At the r²SCAN level, Pt₄GeTe₅ [R-3m, rhombohedral] shows a lattice constant a of 3.977 Å, a lattice constant c of 48.21 Å, a density of 11.25 g/cm³, a mean distance to the nearest neighbour of 2.777 Å, a shortest distance from Te to its first shell of neighbours of 2.743 Å and a longest distance from Te to its first shell of neighbours of 2.915 Å.
According to r²SCAN, Cu4Al2InBS8 [C2] (+0.5% biaxial strain in the (001) plane) has a lattice constant a of 7.459 Å, a lattice constant b of 10.39 Å, a lattice constant c of 7.424 Å, a density of 3.983 g/cm³, a mean distance to the nearest neighbour of 2.186 Å and a shortest distance from Cu to its first shell of neighbours of 2.271 Å.
According to PBEsol, Ti₅CrN₆ [C2/m, monoclinic] (remark: not the ground state) has a lattice constant a of 5.127 Å, a lattice constant b of 8.879 Å, a lattice constant c of 5.118 Å, a density of 5.682 g/cm³, a mean distance to the nearest neighbour of 2.074 Å and a β of the conventional cell of 109.6 °.
At the r²SCAN level, ordered Zr₀.₅Ti₂.₅S₄ [Cmmm, orthorhombic] (uniaxial strain ε = -1.5% along [001]) shows a lattice constant a of 7.062 Å, a lattice constant b of 9.750 Å, a lattice constant c of 6.931 Å, a density of 4.085 g/cm³, a mean distance to the nearest neighbour of 2.450 Å and a shortest distance from Ti to its first shell of neighbours of 2.422 Å.
At the HSE06 level, LaPS [Pnma, orthorhombic] shows a lattice constant a of 5.699 Å, a lattice constant b of 5.589 Å, a lattice constant c of 17.27 Å, a density of 4.875 g/cm³, a mean distance to the nearest neighbour of 2.659 Å and a shortest distance from S to its first shell of neighbours of 2.878 Å.
According to r²SCAN, SrCa2Cu9 [R-3m] (-3% biaxial strain in the (0001) plane) has a lattice constant a of 5.086 Å, a lattice constant c of 25.55 Å, a density of 6.437 g/cm³, a mean distance to the nearest neighbour of 2.638 Å, a shortest distance from Ca to its first shell of neighbours of 2.978 Å and a longest distance from Ca to its first shell of neighbours of 3.628 Å.
According to r²SCAN, YSc₂In₂N₅ [R3m, rhombohedral] has a lattice constant a of 3.300 Å, a lattice constant c of 39.99 Å, a density of 6.318 g/cm³ and a mean distance to the nearest neighbour of 2.309 Å.
At the r²SCAN level, HfZr₃Ti₃Ga [P3m1, trigonal] shows a lattice constant a of 6.124 Å, a lattice constant c of 9.764 Å, a density of 6.970 g/cm³ and a mean distance to the nearest neighbour of 2.921 Å.
According to r²SCAN, Sc₆AlN₇ [I4/mmm, tetragonal] (3 GPa) has a lattice constant a of 3.148 Å, a lattice constant c of 30.91 Å, a density of 4.281 g/cm³, a mean distance to the nearest neighbour of 2.159 Å, a shortest distance from Sc to its first shell of neighbours of 2.092 Å and a longest distance from Sc to its first shell of neighbours of 2.297 Å.
At the PBEsol level, FeSn [C2/m, monoclinic] (FM spin arrangement) shows a lattice constant a of 12.80 Å, a lattice constant b of 4.145 Å, a lattice constant c of 5.151 Å, a density of 8.745 g/cm³, a mean distance to the nearest neighbour of 2.552 Å and a β of the conventional cell of 103.9 °.
According to r2SCAN+D3(BJ), TaNb₂MoS₈ [Pmm2, orthorhombic] (1 GPa) has a lattice constant a of 3.282 Å, a lattice constant b of 12.03 Å, a lattice constant c of 5.692 Å, a density of 5.315 g/cm³, a mean distance to the nearest neighbour of 2.439 Å and a shortest distance from S to its first shell of neighbours of 2.422 Å.
At the r²SCAN level, W₂Co₂NiRh [C2, monoclinic] shows a lattice constant a of 4.483 Å, a lattice constant b of 7.923 Å, a lattice constant c of 4.478 Å, a density of 14.16 g/cm³, a mean distance to the nearest neighbour of 2.572 Å and a β of the conventional cell of 107.4 °.
At the PBEsol level, In4NPBi2 [P3m1] (at 2 GPa) shows a lattice constant a of 3.496 Å, a lattice constant c of 18.36 Å, a density of 7.881 g/cm³, a mean distance to the nearest neighbour of 2.572 Å, a shortest distance from In to its first shell of neighbours of 2.143 Å and a longest distance from In to its first shell of neighbours of 3.496 Å.
At the HSE06+D3 level, GaAlN2 [P-3m1] shows a lattice constant a of 3.285 Å, a lattice constant c of 8.875 Å, a density of 4.994 g/cm³ and a mean distance to the nearest neighbour of 1.897 Å.
According to r²SCAN, Y₁₀CdAg [I4/mmm, tetragonal] has a lattice constant a of 5.102 Å, a lattice constant c of 28.24 Å, a density of 5.012 g/cm³ and a mean distance to the nearest neighbour of 3.390 Å.
According to PBEsol, FeCo₁₀Ni [Pmm2, orthorhombic] (5 GPa) has a lattice constant a of 2.442 Å, a lattice constant b of 11.89 Å, a lattice constant c of 4.229 Å, a density of 9.515 g/cm³, a mean distance to the nearest neighbour of 2.419 Å and a shortest distance from Co to its first shell of neighbours of 2.410 Å.
At the r²SCAN level, Cu₂CoS₃ [Pmmn, orthorhombic] (uniaxial strain ε = +0.5% along [001]) shows a lattice constant a of 3.734 Å, a lattice constant b of 11.20 Å, a lattice constant c of 5.138 Å, a density of 4.363 g/cm³, a mean distance to the nearest neighbour of 2.148 Å and a shortest distance from Cu to its first shell of neighbours of 2.231 Å.
At the PBEsol level, FeCoPt [P6₃/mmc, hexagonal] shows a lattice constant a of 4.083 Å, a lattice constant c of 5.175 Å, a density of 13.77 g/cm³, a mean distance to the nearest neighbour of 2.434 Å, a shortest distance from Fe to its first shell of neighbours of 2.357 Å and a longest distance from Fe to its first shell of neighbours of 2.689 Å.
According to HSE06, Pb₃Cd₂S₃Te₂ [R3m, rhombohedral] (uniaxial strain ε = +3% along [1-100]) has a lattice constant a of 4.323 Å, a lattice constant c of 52.50 Å, a density of 7.206 g/cm³, a mean distance to the nearest neighbour of 2.832 Å, a shortest distance from Te to its first shell of neighbours of 2.880 Å and a longest distance from Te to its first shell of neighbours of 3.772 Å.
According to PBEsol, Mn₄Fe₂GeSi [P-4m2, tetragonal] (biaxially strained by -1.2% in the (001) plane) (remark: doubtful) has a lattice constant a of 3.898 Å, a lattice constant c of 5.664 Å, a density of 8.336 g/cm³, a mean distance to the nearest neighbour of 2.401 Å, a shortest distance from Mn to its first shell of neighbours of 2.393 Å and a longest distance from Mn to its first shell of neighbours of 2.888 Å.
In the lab, C22H19NOSe (P1) shows a = 6.916, b = 7.839, c = 9.235 Å (single crystal, 100 K, single-crystal X-ray diffraction, on the paper's own axes). At the r2SCAN+D3(BJ) level, C22H19NOSe [P1] (at 2 GPa) shows a lattice constant a of 6.670 Å, a lattice constant b of 7.521 Å, a lattice constant c of 8.799 Å, a density of 1.668 g/cm³, a mean distance to the nearest neighbour of 1.137 Å and a shortest distance from O to its first shell of neighbours of 1.226 Å.
At the r2SCAN+D3(BJ) level, LaH₂I [R-3m, rhombohedral] shows a lattice constant a of 4.098 Å, a lattice constant c of 34.11 Å, a density of 5.378 g/cm³ and a mean distance to the nearest neighbour of 2.603 Å.
According to r²SCAN, ScPt2Ga7 [I4/mmm] (-2.4% biaxial strain in the (110) plane) has a lattice constant a of 4.226 Å, a lattice constant c of 19.07 Å, a density of 9.015 g/cm³, a mean distance to the nearest neighbour of 2.591 Å, a shortest distance from Pt to its first shell of neighbours of 2.500 Å and a longest distance from Pt to its first shell of neighbours of 2.598 Å.
At the r²SCAN level, Mg₅Zr₃ [I4/mmm, tetragonal] (biaxially strained by -1.5% in the (001) plane) shows a lattice constant a of 4.278 Å, a lattice constant c of 19.17 Å, a density of 3.741 g/cm³, a mean distance to the nearest neighbour of 3.032 Å, a shortest distance from Zr to its first shell of neighbours of 3.025 Å and a longest distance from Zr to its first shell of neighbours of 3.405 Å.
At the r2SCAN+D3(BJ) level, C₆H₁₂AgN₂O₈ [P-1, triclinic] (2 GPa) shows a lattice constant a of 4.534 Å, a lattice constant b of 6.226 Å, a lattice constant c of 8.974 Å, a density of 2.407 g/cm³, a mean distance to the nearest neighbour of 1.157 Å and a shortest distance from H to its first shell of neighbours of 0.978 Å.
Experiment gives CBr3F (Pnma) a = 8.493, b = 9.644, c = 6.227 Å (1.5 K, powder neutron diffraction, on the paper's own axes). At the r2SCAN+D3(BJ) level, CBr3F [Pnma] (at 1.5 GPa) shows a lattice constant a of 8.068 Å, a lattice constant b of 9.355 Å, a lattice constant c of 6.148 Å, a density of 3.875 g/cm³, a mean distance to the nearest neighbour of 1.697 Å and a shortest distance from F to its first shell of neighbours of 1.339 Å.
According to PBEsol, Rh₂Ni₃ [Immm, orthorhombic] (biaxially strained by -1.5% in the (001) plane) has a lattice constant a of 2.562 Å, a lattice constant b of 3.458 Å, a lattice constant c of 13.02 Å, a density of 11.00 g/cm³, a mean distance to the nearest neighbour of 2.506 Å and a shortest distance from Ni to its first shell of neighbours of 2.479 Å.
According to r²SCAN, PdSn₃ [Pmmn, orthorhombic] (biaxially strained by -0.5% in the (001) plane) has a lattice constant a of 3.507 Å, a lattice constant b of 5.982 Å, a lattice constant c of 8.880 Å, a density of 8.246 g/cm³, a mean distance to the nearest neighbour of 2.781 Å and a shortest distance from Pd to its first shell of neighbours of 2.761 Å.
At the HSE06 level, CaMg2S3 [Immm] shows a lattice constant a of 3.774 Å, a lattice constant b of 5.438 Å, a lattice constant c of 11.36 Å, a density of 2.633 g/cm³ and a mean distance to the nearest neighbour of 2.611 Å.
According to PBEsol, NdNiAl2 [Cmcm] (-1% uniaxial strain along [001]) has a lattice constant a of 4.067 Å, a lattice constant b of 10.47 Å, a lattice constant c of 6.842 Å, a density of 5.858 g/cm³, a mean distance to the nearest neighbour of 2.512 Å and a shortest distance from Al to its first shell of neighbours of 2.422 Å.
According to r²SCAN, RbGaHf₂O₆ [P4/mmm, tetragonal] (biaxially strained by +1.5% in the (110) plane) has a lattice constant a of 5.989 Å, a lattice constant c of 4.104 Å, a density of 6.862 g/cm³, a mean distance to the nearest neighbour of 2.077 Å, a shortest distance from Ga to its first shell of neighbours of 1.905 Å and a longest distance from Ga to its first shell of neighbours of 1.926 Å.
According to PBEsol, Co5PdAl6 [Cmmm] has a lattice constant a of 4.040 Å, a lattice constant b of 12.12 Å, a lattice constant c of 5.764 Å, a density of 6.623 g/cm³, a mean distance to the nearest neighbour of 2.443 Å and a shortest distance from Al to its first shell of neighbours of 2.426 Å.